Simulation summary

pyrite-type MnSe2 (Pa-3), on the r2SCAN structure / CAM-B3LYP / calculated band gap: 4.4 eV
InSb2Se4Br (C2/m), on the r2SCAN+rVV10 structure / evGW0 / calculated band gap: 1.8 eV; vs experiment: band gap 1.35 eV (UV-vis diffuse reflectance)
FeGa3 (P42/mnm), on the r2SCAN structure / r2SCANh / calculated band gap: 1.1 eV
pyrite-type RuS2 (Pa-3) / optB86b-vdW / calculated band gap: 0.5 eV; vs experiment: band gap 1.4 eV (laurite, approximate value)
KInS2 (C2/c) / r2SCAN+D3 / calculated band gap: 2.7 eV
Ba2B6O9(OH)4 (P2_1), on the r2SCAN structure / B3LYP / calculated band gap: 7.5 eV
rock-salt PbSe (Fm-3m), on the r2SCAN+rVV10 structure / G₀W₀@PBE / calculated band gap: 0.7 eV; vs experiment: band gap 0.27 eV (halite)
Th2Se5 (Pbcn), on the r2SCAN structure / B3LYP / calculated band gap: 1.7 eV